## zirconium germanate (Cmmm, no. 65)
DFT-PBE results
volume: 11.5 Å³/atom
expt.: ZrGeO4 (I41/a): volume = 10.41 Å³/atom (diffraction)

## Na3Se4Ta (I-43m, no. 217)
DFT-PBE results
lowest optical phonon at the zone centre (negative if imaginary): 55.66 cm⁻¹
mean electronic relative permittivity: 5.590
long-wavelength refractive index (mean over directions): 2.364
birefringence (extraordinary less ordinary index): 0.000

## LiScAs2O7 (C2), +2.4% uniaxial strain along [100], other dimensions held
DFT-PBEsol results
mean distance to the nearest neighbour: 1.768 Å
shortest distance from Li to its first shell of neighbours: 2.111 Å
longest distance from Li to its first shell of neighbours: 2.198 Å

## tungsten trisulfide (P4/nmm, no. 129)
DFT (r2SCAN) results
remark: doubtful: it relaxed to a cell whose proportions differ from the given one's by over 8%
volume: 30.2 Å³/atom

## D023 HfAl3 (I4/mmm), +0.75% biaxial strain in the (100) plane
PET-MAD-S 1.6 (machine-learned potential) results
energy relative to the unstrained cell: 1.131 meV/atom
mean in-plane stress, positive in tension: 1.478 GPa

## AgAl2Cu (Pmm2, no. 25)
LAK results
density of states within about 0.2 eV of the Fermi level: 0.217 states/eV per atom
mean Fermi velocity: 8.839 10⁵ m/s

## GeO6PbTi2 (P4/mmm, no. 123)
DFT (LDA) results
remark: doubtful
mean electron mass: 0.63 m_e

## Bi2OS2, 2D sheet
PBE+D3(BJ) results
calculated smallest direct gap: 1.014 eV